First-principles data

Task: estimate the HSE06@PBE result for cubic SbNa₃.
Answer: calculated energy band gap 1.1 eV
Experiment gives SbNa3 (α, P63/mmc) a band gap of 1.1 eV.

Q: What does DFT (PBEsol) give for rutile HfO₂?
A: The K_0 is 222 GPa.
Experiment gives HfO2 (PbCl2 type, Pnma) a bulk modulus of 340 GPa.

Task: estimate the DFT-LDA result for W₆BaO₁₈ (P6mm).
Answer: electronic DOS in a window of about ±0.4 eV centered on the Fermi energy 0.164 states/eV per atom

Q: What does PBE+D3(BJ) give for ordered W₀.₅Mo₀.₅STe (P3m1)?
A: The lattice parameter a is 3.318 angstrom, the c-axis lattice parameter is 12.79 angstrom, the crystal density is 8.157 g/cm³ and the mean nearest-neighbor separation is 2.519 angstrom.

Q: What does DFT-LDA give for Ti4Se3Te5 (P3m1) (on the lattice of Mo4Se3Te5)?
A: The electronic DOS in a window of about ±0.4 eV centered on the Fermi energy is 0.809 states/eV per atom.

Q: What does SevenNet-l3i5+D3(BJ) (machine-learned potential) give for ordered Hf₀.₅Zr₀.₅S₂ (P3̄m1) (+3% biaxial strain in the (0001) plane) (remark: without LO-TO splitting)?
A: The highest Γ-point phonon frequency is 345 cm⁻¹.

Task: estimate the r2SCAN meta-GGA result for NaCl-type KI (at 8 GPa).
Answer: mean atomic volume 33 A^3/atom
In the lab, KI (Fm-3m) at ambient pressure shows a volume of 44.09 Å³/atom (diffraction).

Q: What does DFT (PBEsol) give for GeSb₂Te₄ (R3̄m) (-1.2% biaxial strain in the (0001) plane)?
A: The strain energy is 1.662 meV/atom and the average in-plane stress (σ_xx + σ_yy)/2 (tensile > 0) is -0.694 GPa.